{"compound": "Mg2ZnCdSn2O8", "space_group": "Imm2", "method": "r²SCAN", "atomic volume [Å³ per atom]": 12}
{"compound": "CaPd2 intermetallic", "space_group": "Imma", "method": "r²SCAN", "atomic volume [Å³ per atom]": 20}
{"compound": "CdSiN2", "space_group": "I-42d", "system": "at p = 6 GPa", "method": "BLYP+D3(BJ)", "atomic volume [Å³ per atom]": 12}
{"compound": "Be2Mg2SeTe3", "space_group": "R3m", "method": "MS1", "atomic volume [Å³ per atom]": 26}
{"compound": "MgYPt2 intermetallic", "space_group": "P4/mmm", "method": "r²SCAN+SOC", "atomic volume [Å³ per atom]": 18}
{"compound": "InGaB2As4", "space_group": "Amm2", "method": "r²SCAN", "atomic volume [Å³ per atom]": 19}
{"compound": "HgCd3Se4", "space_group": "P-43m", "method": "PET-OMat-S (machine-learned potential)", "atomic volume [Å³ per atom]": 30}
{"compound": "cadmium tin fluoride CdSnF6", "space_group": "Fm-3m", "system": "at p = 16 GPa", "method": "r²SCAN", "atomic volume [Å³ per atom]": 16, "experiment": "CdSnF6 (R-3) at ambient pressure: volume 15.06 Å³/atom (diffraction)"}
{"compound": "NiRu3Co4 intermetallic", "space_group": "C222", "method": "optPBE-vdW", "atomic volume [Å³ per atom]": 12}
{"compound": "scandium indium gallium nitride ScInGaN3", "space_group": "P3m1", "system": "ε_[0001] = +1.5%, uniaxial", "method": "MACE-MPA-0 (machine-learned potential)", "atomic volume [Å³ per atom]": 11}
{"compound": "hafnium zirconium titanium oxide Hf2ZrTiO8", "space_group": "Cmm2", "system": "-1.2% (001) biaxial strain", "method": "r²SCAN+rVV10", "atomic volume [Å³ per atom]": 12}
{"compound": "Ag2HgSnS2Se2", "space_group": "Fmm2", "method": "GGA-PBEsol", "atomic volume [Å³ per atom]": 26}
{"compound": "VRh2Ag", "space_group": "Ama2", "method": "r²SCAN+D3(BJ)-ATM+SOC", "atomic volume [Å³ per atom]": 14}
{"compound": "zirconium selenide Zr2Se", "space_group": "P6_3/mmc", "system": "+1.5% (11-20) biaxial strain", "method": "TM", "atomic volume [Å³ per atom]": 22, "experiment": "unstrained Zr2Se (Pnnm): volume 19.98 Å³/atom (diffraction)"}
{"compound": "V3Li intermetallic", "space_group": "Cmmm", "method": "MS-B86bl", "atomic volume [Å³ per atom]": 14}
{"compound": "hexagonal MnCoGe", "system": "+0.8% (10-10) biaxial strain", "method": "r²SCAN", "atomic volume [Å³ per atom]": 13}
{"compound": "Mg2Hf2Zr", "space_group": "I4/mmm", "method": "r²SCAN", "atomic volume [Å³ per atom]": 22}
{"compound": "TaW2MoCo2 intermetallic", "space_group": "Fmm2", "method": "r²SCAN+rVV10", "atomic volume [Å³ per atom]": 14}
{"compound": "BeCu2SiS4", "space_group": "I-42m", "system": "+2% (100) biaxial strain", "method": "r²SCAN", "atomic volume [Å³ per atom]": 17}
{"compound": "barium nitride BaN6", "space_group": "Fddd", "method": "r²SCAN", "atomic volume [Å³ per atom]": 17}
{"compound": "Li4Se3S", "space_group": "P3m1", "method": "MACE-MPA-0 (machine-learned potential)", "atomic volume [Å³ per atom]": 19}
{"compound": "zirconium titanium sulfide Zr3TiS8", "space_group": "R-3m", "method": "PET-OMAD-S (machine-learned potential)", "atomic volume [Å³ per atom]": 22}
{"compound": "TiNiSb", "space_group": "F-43m", "method": "HSE", "atomic volume [Å³ per atom]": 17, "experiment": "volume 16.92 Å³/atom (diffraction)"}
{"compound": "WAs2", "space_group": "P-6m2", "method": "DFT-LDA", "atomic volume [Å³ per atom]": 18}